First-principles data

Task: estimate the LDA result for ordered PbTe0.25Se0.75 in #160.
Answer: bulk modulus B 46 GPa

Q: What does vdW-DF-cx give for body-centered cubic columbium?
A: The bulk modulus B is 185 GPa.
Experimentally, it has a bulk modulus of 170 GPa.

Q: What does PET-OMAD-S (machine-learned potential) give for SnPb2SiGe4 in I-4?
A: The bulk modulus B is 50 GPa.

Q: What does PET-MAD-S 1.6 (machine-learned potential) give for Zr3SnGeC3 in #160?
A: The bulk modulus B is 95 GPa.

Task: estimate the PBE result for ordered In0.2Ga0.8As0.6Sb0.4 in #44.
Answer: bulk modulus B 51 GPa

Q: What does GFN1-xTB (tight binding) give for AlB4N5 in #160?
A: The bulk modulus B is 292 GPa.

Task: estimate the PBEsol result for CsRbSnI6 in #216.
Answer: bulk modulus B 12 GPa

Q: What does PBEsol give for molybdenum diboride in #194?
A: The bulk modulus B is 299 GPa.
In experiments on MoB2 (R-3m), the bulk modulus is 299 GPa (powder, synchrotron XRD in a diamond anvil cell).

Task: estimate the MACE-MPA-0 (machine-learned potential) result for Ga5N2Sb2As in #5.
Answer: bulk modulus B 58 GPa

Q: What does PET-OMAD-S (machine-learned potential) give for ordered Ge0.5Sn0.5Si2N4 in #6?
A: The bulk modulus B is 180 GPa.

Q: What does PET-OMat-S (machine-learned potential) give for Sb4Se3Te3 in C2/m?
A: The bulk modulus B is 14 GPa.

Task: estimate the PET-MAD-S 1.6 (machine-learned potential) result for ZrSiC2 in Pmc21.
Answer: bulk modulus B 163 GPa

Q: What does PET-MAD-S 1.6 (machine-learned potential) give for cubic caesium lead fluoride?
A: The bulk modulus B is 43 GPa.

Task: estimate the PBEsol result for cubic perovskite barium metastannate.
Answer: bulk modulus B 149 GPa
In the lab, it shows a bulk modulus of 176 GPa (cubic perovskite, powder, 300 K, high-pressure synchrotron x-ray diffraction).

Q: What does PBEsol give for Ba2CaWO6 in I4/m?
A: The bulk modulus B is 123 GPa.

Q: What does PBE give for Be6P2BiAs in #42?
A: The bulk modulus B is 79 GPa.

Q: What does SevenNet-l3i5 (machine-learned potential) give for ordered In0.5Ga0.5As0.75Sb0.125P0.125 in #6?
A: The bulk modulus B is 50 GPa.

Task: estimate the PBE result for ordered SnPbPBr0.5Cl0.5 in #10.
Answer: bulk modulus B 40 GPa

Q: What does PBE give for SnSi5Ge6 in #115?
A: The bulk modulus B is 68 GPa.

Task: estimate the PET-OMAD-S (machine-learned potential) result for ordered Sc2Al0.5Ga0.5YN4 in #69.
Answer: bulk modulus B 192 GPa

Q: What does PET-OMat-S (machine-learned potential) give for MnCoNi6 in P4/mmm?
A: The bulk modulus B is 181 GPa.

Task: estimate the PET-OMAD-S (machine-learned potential) result for GaAlAsBi in #160.
Answer: bulk modulus B 49 GPa

Task: estimate the PBEsol result for ordered In0.8Al0.2As in #160.
Answer: bulk modulus B 58 GPa

Task: estimate the PBE result for TiCrC2 in #166 (remark: doubtful).
Answer: bulk modulus B 288 GPa

Q: What does MACE-MPA-0 (machine-learned potential) give for Mo3Mn3Pt2 in #187?
A: The bulk modulus B is 169 GPa.

Q: What does SevenNet-l3i5 (machine-learned potential) give for ordered Ga0.5Al0.125In0.375Sb in #160?
A: The bulk modulus B is 33 GPa.

Task: estimate the MACE-MPA-0+D3(BJ) (machine-learned potential) result for SnGe2S6 in #5.
Answer: bulk modulus B 28 GPa

Task: estimate the SevenNet-l3i5 (machine-learned potential) result for YScN2 in #123.
Answer: bulk modulus B 176 GPa

Q: What does PBEsol give for SrTiO3 in P4/mbm?
A: The bulk modulus B is 185 GPa.
When SrTiO3 (Pm-3m) is measured, the bulk modulus is 176 GPa.

Q: What does PET-OMat-S (machine-learned potential) give for Hf2Nb4B2C3 in #5?
A: The bulk modulus B is 202 GPa.

Task: estimate the MACE-MPA-0 (machine-learned potential) result for ordered Cs0.5Rb0.5TlBi2O4 in #5.
Answer: bulk modulus B 14 GPa

Q: What does PET-MAD-S 1.6 (machine-learned potential) give for ordered ZnS0.5Te0.5 in #156?
A: The bulk modulus B is 58 GPa.